Calculated properties

hybrid DFT (HSE06) run on Pd4Pt4Si3Ge in I4mm, No. 107 finished: volume per atom = 15.1 A^3/atom
DFT (PBEsol) run on Sn2GeN in P63/mmc, No. 194 finished: N(E) within ~0.2 eV of EF = 0.376 states/eV per atom
DFT (r2SCAN) run on tetragonal Sr3Ru2O7, (110) in-plane biaxial strain of -1% finished: net magnetization = 0.34 μB/atom
DFT (PBEsol) run on Zr4Ir2Co in R-3m, No. 166, (0001) in-plane biaxial strain of +1% finished: a = 4.580 Å, unit-cell edge length c = 21.81 Å, theoretical density = 10.16 g/cc, mean nearest-neighbor separation = 2.740 Å, minimum first-shell coordination distance d_min of Ir = 2.736 Å, maximum first-shell Ir–neighbour separation r_max = 2.816 Å
DFT (PBEsol) run on ZnBiAlSeTe3 in P1, No. 1, lattice fixed to that of ZnInAlSeTe3 finished: N(E) within ~0.2 eV of EF = 0.063 states/eV per atom
DFT (PBEsol) run on Bi2TeO6 in Aea2, No. 41 (remark: doubtful: two programs disagree under PBEsol) finished: calculated minimum direct energy gap = 1.287 eV
hybrid DFT (HSE06) run on AgFe2SbTe4 in Aem2, No. 39 (remark: not the ground state) finished: maximum site-projected spin moment = 3.590 μ_B
hybrid DFT (HSE06) run on Co2Pd5Ni5 in C2/m, No. 12 finished: N(E) within ~0.4 eV of EF = 0.323 states/eV per atom, spin polarization near EF = -35.53 %, maximum site-projected spin moment = 2.343 μ_B
DFT (PBEsol) run on FeRh2Al in P4/mmm, No. 123, parallel spin configuration finished: net magnetization = 1.04 μB/atom
GW (G0W0@r2SCAN) run on Au2ZnGeSe4 in Pmn21, No. 31 finished: calculated minimum direct energy gap = 1.388 eV
r2SCAN+D3(BJ) run on C3HClTe3 in P21/c, at 4 GPa finished: maximum first-shell H–neighbour separation r_max = 1.081 Å, change in cell volume = -16.04 %
DFT (PBEsol) run on TeSeO4 in Ima2, -1.5% biaxial strain in the (100) plane finished: volume per atom = 14.9 A^3/atom; vs observed: unstrained TeSeO4 (P1): volume = 15.14 Å³/atom (diffraction)
DFT (PBEsol) run on fcc Cu, +1.5% uniaxial deformation along [001] finished: calculated Eg = 0.00 eV; vs observed: unstrained Cu (Fm-3m): band gap = 0 eV (a metal, no gap)
HLE17 run on Y3GaO6 in Cmc21, No. 36 finished: threshold energy for strong absorption (10 per micrometer) = 5.681 eV, reflectance (589 nm) = 9.973 %, real part of the complex refractive index at 589 nm = 1.923, k at 589 nm = 0.000, real part of the complex refractive index at 193 nm = 2.548, k at 193 nm = 0.505
optPBE-vdW run on HfPdNiAl in P63mc finished: E_form = -0.71 eV atom⁻¹
HISS run on MnFe8Pd2Ni in Pmm2, No. 25, +1.2% uniaxial deformation along [001] finished: net magnetization = 2.47 μB/atom